Computed values

Crystal	Symmetry	Case	Method	Remark	Result	expt.
Au<sub>3</sub>InSb<sub>2</sub>	Cmcm, no. 63	-	r2SCAN+rVV10	-	volumetric mass density 11.46 g/cm³; decomposition energy (negative if stable) 36 meV/atom; atomisation energy per atom 3.36 eV per atom; density of states at the Fermi energy 0.33 per eV per atom	-
Ce2ZnBi4	P-4m2	-	r2SCAN+rVV10	-	volumetric mass density 9.49 g/cm³; decomposition energy (negative if stable) -16 meV/atom; atomisation energy per atom 3.62 eV per atom; density of states at the Fermi energy 0.41 per eV per atom	-
Zr<sub>5</sub>Te<sub>4</sub>	I4/m, no. 87	(110) surface plane, slab: large	RPBE	-	E<sub>ad</sub> of H using RPBE -0.52 eV	-
Pt2Mo-type MoNi<sub>2</sub>	Immm, no. 71	-	DFT-PBEsol	-	shear modulus μ 108 GPa; modulus of elasticity in tension 284 GPa	-
Cd4Te3O11(TeO3)	P-1	-	hybrid DFT (HSE06)	-	magnetic moment per atom 0.0 Bohr magnetons per atom	-
chalcopyrite cadmium tin phosphide	I-42d, no. 122	-	HSE06+D3	-	ΔE<sub>f</sub> -0.1 eV per atom	formation enthalpy -89.8 kJ/mol
SrCa3Ti4O12	Pm	-	hybrid DFT (HSE06)	-	calculated E<sub>g</sub>^SOC 3.86 eV	-
Sr<sub>5</sub>CaO<sub>6</sub>	C2/m, no. 12	-	the study of doping limits (r2SCAN, against HSE06's band edges)	-	n-type doping limit below the conduction band minimum -0.14 eV; Fermi-level limit for hole doping, measured upward from the top of the valence band 0.24 eV	-
Gd<sub>3</sub>YO<sub>6</sub>	Ia-3, no. 206	neutral O vacancy (V<sub>O</sub>), O-rich growth conditions	DFT (r2SCAN)	-	defect formation energy 6.8 eV	-
RbLiS	P4/nmm, no. 129	-	TDDFT on the F centre (PBE0, in an embedded cluster)	-	average TD-DFT excitation energy of the F-center absorption band 2.62 eV; TDDFT transition energy of the lowest F-center sub-band 2.448 eV; splitting of the F-center band components at the TD-DFT level 0.26 eV	-
Pt<sub>5</sub>Ge<sub>2</sub>	C2/c, no. 15	(100) surface plane	BEEF-vdW, on RPBE's structures	-	O adsorption energy (BEEF-vdW) 1.23 eV; BEEF-vdW adsorption energy of CO -1.00 eV; oxygen adsorption energy minus CO adsorption energy calculated with the BEEF-vdW functional 2.23 eV	-
Sc2PdAg	P4/mmm	(111) surface	DFT (r2SCAN)	-	work function φ 3.3 eV	-
TiVO4	C2/m	-	DFT (r2SCAN)	-	calculated bandgap 0.3 eV	-
Ba<sub>16</sub>Co<sub>15</sub>SbO<sub>48</sub>	P-1, no. 2	-	r2SCAN+U	the magnetic order is undecided	magnetic moment per atom 0.0 Bohr magnetons per atom	-
CuCd<sub>2</sub>GaTe<sub>4</sub>	Pmn2<sub>1</sub>, no. 31	-	hybrid DFT (HSE06)	-	calculated bandgap 1.3 eV	-
ScSbS<sub>3</sub>	Pnma, no. 62	-	r2SCAN+rVV10	-	ΔE<sub>f</sub> -1.3 eV per atom	-
half-Heusler lanthanum platinum bismuthide	F-43m, no. 216	(100) surface plane	r2SCAN+rVV10	-	work function φ 3.8 eV	-
BeGeN<sub>2</sub>	Pna2<sub>1</sub>, no. 33	-	hybrid DFT (HSE06)	-	calculated bandgap 5.1 eV	BeGeN2 (Pmc21): band gap 4.9 eV (powder, diffuse reflectance)
L21 Pd<sub>2</sub>ZrIn	-	-	DFT (r2SCAN)	-	formation energy of the most stable exchange antisite pair 1.59 eV	-
CoBeGe<sub>2</sub>P<sub>4</sub>	I-4, no. 82	-	DFT (r2SCAN)	-	ΔE<sub>f</sub> -0.2 eV per atom	-
MgNiSi<sub>2</sub>O<sub>6</sub>	C2/c, no. 15	(110) surface plane	r2SCAN+U	with the H2O split	H<sub>2</sub>O adsorption energy (ΔE<sub>ads</sub>) at a cationic metal or metalloid center -1.63 eV; E<sub>ads</sub>(H<sub>2</sub>O) − E<sub>ads</sub>(NH<sub>3</sub>) on a metal or metalloid ion -0.40 eV	-
Zn3SeS2	Cc	-	DFT (r2SCAN)	-	ΔE<sub>f</sub> -0.9 eV per atom	-
Ca<sub>5</sub>Co<sub>3</sub>Si<sub>4</sub>O<sub>16</sub>	P-1, no. 2	-	r2SCAN+U	-	K<sub>0</sub> 112 GPa	-
HfTi3N2	Amm2	(120) surface	DFT (r2SCAN)	-	γ<sub>surf</sub> 2.4 J/m²	-
YTa<sub>63</sub>N<sub>64</sub>	Fm-3m, no. 225	-	DFT-PBEsol	-	ΔE<sub>f</sub> -1.1 eV per atom	-
Gd<sub>7</sub>Ni<sub>8</sub>TiO<sub>16</sub>	P-1, no. 2	-	hybrid DFT (HSE06)	-	ΔE<sub>f</sub> -2.4 eV per atom	-
Sc<sub>2</sub>In<sub>4</sub>O<sub>9</sub>	P-3c1, no. 165	Li interstitial defect (Li<sub>i</sub>)	the study of a defect (r2SCAN, against HSE06's band edges)	-	ΔH<sub>f</sub> of the defect at E<sub>F</sub> = E<sub>VBM</sub> + E<sub>g</sub>/2 in its most favorable growth limit -0.24 eV; ΔE<sub>f</sub> of the interstitial (E<sub>F</sub> at mid-gap, μ of the pure element) -2.05 eV	-
Zr<sub>3</sub>SnO<sub>8</sub>	P2, no. 3	neutral O vacancy (V<sub>O</sub>)	DFT (r2SCAN)	-	vacancy-induced Δμ<sub>tot</sub> 0.00 μB	-
IrTaO<sub>4</sub>	I4<sub>1</sub>md, no. 109	-	r2SCAN+rVV10	-	ΔE<sub>f</sub> -2.1 eV per atom	-
Ca<sub>4</sub>NF<sub>5</sub>	Immm, no. 71	-	hybrid DFT (HSE06)	-	calculated direct band gap 3.59 eV	-
La2Ni3Ge	R-3m	-	DFT (r2SCAN)	-	magnetic moment per atom 0.0 Bohr magnetons per atom	-
ilmenite-type zinc metastannate	R-3, no. 148	(0001) surface plane	r2SCAN+rVV10	-	VBM depth below vacuum (semi-local functional) 7.05 eV; electron affinity (semilocal DFT) 4.87 eV	-